{"formula": "Dy2Ge2O7", "sg": "C2/m", "xc": "HSE06 hybrid DFT", "remark": "without LO-TO splitting", "maximum zone-center phonon frequency (no LO-TO splitting) [cm^-1]": 973}
{"formula": "GdYCo4B4", "sg": "P4/mmm", "xc": "r2SCAN meta-GGA", "calculated Eg [eV]": 0.0}
{"formula": "BaZnSbF", "sg": "P4/nmm", "case": "(100)-oriented surface", "xc": "r2SCAN meta-GGA", "surface formation energy [J m-2]": 0.5}
{"formula": "ZrSn(BO3)2", "sg": "R-3", "xc": "HSE06 hybrid DFT", "calculated Eg [eV]": 4.6}
{"formula": "Co3Al2Si", "sg": "P4/mmm", "xc": "r2SCAN meta-GGA", "shear modulus [GPa]": 115, "tensile modulus [GPa]": 290}
{"formula": "FeCo", "sg": "Fd-3m", "xc": "r2SCAN meta-GGA", "V/N [A^3/atom]": 11, "expt.": "FeCo (Pm-3m): volume = 11.66 Å³/atom (diffraction)"}
{"formula": "ZrNb3C4", "sg": "I4/mmm", "xc": "G₀W₀@r2SCAN", "G0W0 electron lifetime at 2 eV [fs]": 7.6, "electron IMFP at 2 eV (G0W0) [nm]": 3.2, "electron IMFP at 5 eV (G0W0) [nm]": 1.4, "G0W0 hole lifetime at 2 eV [fs]": 11.0, "hole λ_inel (2 eV, G₀W₀) [nm]": 8.7}
{"formula": "Li2SrZn2Si2", "sg": "R-3m", "case": "(0001)-oriented surface", "xc": "r2SCAN meta-GGA", "surface formation energy [J m-2]": 0.5}
{"formula": "La4CoSn", "sg": "C2/m", "case": "(110)-oriented surface, without spin polarization", "xc": "DFT (PBEsol)", "workfunction [eV]": 3.1}
{"formula": "Pr2CuSi2", "sg": "C2/m", "xc": "r2SCAN meta-GGA", "remark": "4f moments left out", "maximum magnetic moment on an individual atom [Bohr magnetons]": 0.06, "net magnetization [T]": 0.00, "magnitude of the spin polarization at the Fermi level [%]": 0.00}
{"formula": "RbScMo2O8", "sg": "P-3m1", "case": "(0001)-oriented surface", "xc": "r2SCAN+rVV10", "surface formation energy [J m-2]": 0.3}
{"formula": "Sr2Zn(OH)6", "sg": "P21/c", "xc": "r2SCAN+rVV10", "shear modulus [GPa]": 35, "tensile modulus [GPa]": 89}
{"formula": "Sr4GaSn3", "sg": "Amm2", "xc": "Meep, on r2SCAN", "polarization extinction ratio (PER) of the wire grid at 193 nm [dB]": 10.8, "WGP transmittance at 193 nm [%]": 24}
{"formula": "CuZn2InS4", "sg": "I-4", "xc": "an optimally tuned hybrid with spin-orbit coupling", "calculated Eg [eV]": 2.4}
{"formula": "Mg2In2SeS4", "sg": "P-3m1", "xc": "rev-vdW-DF2", "calculated minimum direct energy gap [eV]": 0.37}
{"formula": "CaGa2Te4", "sg": "Cccm", "case": "(131)-oriented surface", "xc": "r2SCAN+rVV10", "surface formation energy [J m-2]": 0.4}